Calculated properties

DFT (r2SCAN) gives ordered Cr₃Sn₀.₅Si₀.₅ (space group R3̄) a mean atomic volume of 12.4 Å³ per atom. DFT (PBEsol) gives NaHg₂GaS₄ (space group Fmm2) a mean atomic volume of 24.1 Å³ per atom. OFR2 predicts that Cr₃Co (space group Pm3̄n) (remark: doubtful) has a mean atomic volume of 10.9 Å³ per atom. SevenNet-l3i5+D3(BJ) (machine-learned potential) predicts that C₁₆H₁₂S₂ (space group P2₁) has a mean atomic volume of 10.4 Å³ per atom. Experimentally, it has a volume of 10.77 Å³/atom (300 K, diffraction). DFT (PBEsol) gives Cu2HgGeSe3Te (space group Cm) a mean atomic volume of 24.1 Å³ per atom. MACE-MPA-0 (machine-learned potential) predicts that Pt₃Ni₃Ge₄ (space group Cm) (at 10 GPa) has a mean atomic volume of 14.1 Å³ per atom. PET-OMAD-S (machine-learned potential) gives Pb₂Cd₂SnS₅ (space group I4mm) (-1% biaxial strain in the (110) plane) a mean atomic volume of 22.7 Å³ per atom. SevenNet-l3i5 (machine-learned potential) predicts that Lu₅Se₄P (space group I4/mmm) has a mean atomic volume of 22.2 Å³ per atom. BEEF-vdW gives Rh3Pd5 (space group I-4m2) a mean atomic volume of 15.2 Å³ per atom. DFT (r2SCAN) predicts that Mg2HfZrRh2Ga2 (space group P-4m2) (P-4m2 order with 33% unlike pairs) has a mean atomic volume of 17.7 Å³ per atom. hybrid DFT (HSE06) predicts that MgPb5Se2Te4 (space group P3m1) has a mean atomic volume of 38.9 Å³ per atom. hybrid DFT (HSE06) predicts that Rh3Ni5 (space group I-4m2) (remark: doubtful) has a mean atomic volume of 12.4 Å³ per atom. DFT (r2SCAN) gives VSn₂ (space group P6₄22) (remark: doubtful) a mean atomic volume of 19.7 Å³ per atom. In the lab, VSn2 (Fddd) shows a volume of 20.24 Å³/atom (diffraction). MACE-MPA-0 (machine-learned potential) gives Ba₂LaAcO₄Cl₂ (space group Amm2) a mean atomic volume of 24.4 Å³ per atom. DFT (r2SCAN) gives ZrPtAl (space group P6̄2m) (-3% uniaxial strain along [1-100]) a mean atomic volume of 17.6 Å³ per atom. DFT (PBEsol) predicts that Sn₄ZnSeTe₄ (space group R3m) has a mean atomic volume of 28.4 Å³ per atom. hybrid DFT (HSE06) predicts that Mg₂BeZn₂Te₅ (space group I4̄m2) has a mean atomic volume of 29.3 Å³ per atom. MS-B86bl predicts that CsVCl6 (space group F-43m) has a mean atomic volume of 42.5 Å³ per atom. DFT (r2SCAN) predicts that ScZr2In3 (space group Cmmm) has a mean atomic volume of 22.0 Å³ per atom. r2SCAN+rVV10 gives C3H6CrN2O6 (space group P21/m) (-0.75% biaxial strain in the (001) plane) a mean atomic volume of 9.8 Å³ per atom. PET-OMat-S (machine-learned potential) predicts that CaFe2Si2 (space group I4/mmm) (-3% uniaxial strain along [001]) has a mean atomic volume of 15.2 Å³ per atom. DFT (r2SCAN) gives CoRh₂Pd₂ (space group I4/mmm) a mean atomic volume of 13.9 Å³ per atom. rev-vdW-DF2 predicts that HgSnSeTe (space group P6₃mc) has a mean atomic volume of 33.7 Å³ per atom. DFT (PBEsol) gives Y₂Pt (space group Pnma) (+2% biaxial strain in the (100) plane) a mean atomic volume of 24.6 Å³ per atom. BEEF-vdW gives Mg3HgZn4Se8 (space group P3m1) (-1% biaxial strain in the (0001) plane) a mean atomic volume of 25.8 Å³ per atom. DFT (PBEsol) gives YCuSnS3 (space group P21/m) (-1.5% biaxial strain in the (001) plane) a mean atomic volume of 20.3 Å³ per atom. DFT (r2SCAN) predicts that monoclinic nickel tungstate (remark: not the ground state) has a mean atomic volume of 10.6 Å³ per atom. Experimentally, NiWO4 (P2/c) has a volume of 10.65 Å³/atom (diffraction). r2SCAN+D4 gives C11H17NSe3 (space group P1) (remark: doubtful: the cell isn't fully relaxed) a mean atomic volume of 10.5 Å³ per atom. DFT (PBEsol) predicts that Sb2AsTe (space group C2/m) has a mean atomic volume of 27.1 Å³ per atom. DFT (PBEsol) predicts that CrMnCo₄Al₂ (space group R3̄m) has a mean atomic volume of 11.2 Å³ per atom. PET-OMat-S+D3(BJ) (machine-learned potential) predicts that RuAl2 (space group Fddd) (+1.2% uniaxial strain along [010]) has a mean atomic volume of 13.7 Å³ per atom. DFT (PBEsol) predicts that hexagonal barium titanium selenide has a mean atomic volume of 24.7 Å³ per atom.